Q: What does PBE give for an ultrathin sheet of Cd2SSe?
A: The hole mass (harmonic mean over directions) is 0.251 m_e.

Task: estimate the PBE result for TiTaNbC3 (P-3m1) (P-3m1 order with 33% unlike pairs).
Answer: volume 10.9 Å³/atom

Q: What does CHGNet 0.3.0 (machine-learned potential) give for BaVO2S (#123)?
A: The volume is 16.4 Å³/atom.

Q: What does PBEsol give for GeSi3 (Cm) (-1.5% uniaxial strain along [100])?
A: The lattice constant a is 19.89 Å, the lattice constant b is 3.907 Å, the lattice constant c is 6.726 Å, the density is 3.162 g/cm³, the mean distance to the nearest neighbour is 2.351 Å and the shortest distance from Si to its first shell of neighbours is 2.332 Å.

As measured, BaIn2P2 (P21/m) has a volume of 26.92 Å³/atom (90 K, diffraction).
Task: estimate the RPBE result for BaIn2P2 (barium indium phosphide) (#194).
Answer: volume 29.9 Å³/atom

Task: estimate the PBE result for In2AlAs3 (indium aluminum arsenide) (#156).
Answer: volume 27.7 Å³/atom

In the lab, NaBr (Fm-3m) shows a band gap of 7.4 eV.
Q: What does HSE06@PBE give for CsCl-type NaBr (#221)?
A: The calculated smallest direct gap is 4.768 eV.

Q: What does MACE-MPA-0 (machine-learned potential) give for AlGe2TaO6 (#225)?
A: The formation energy is -2.08 eV/atom.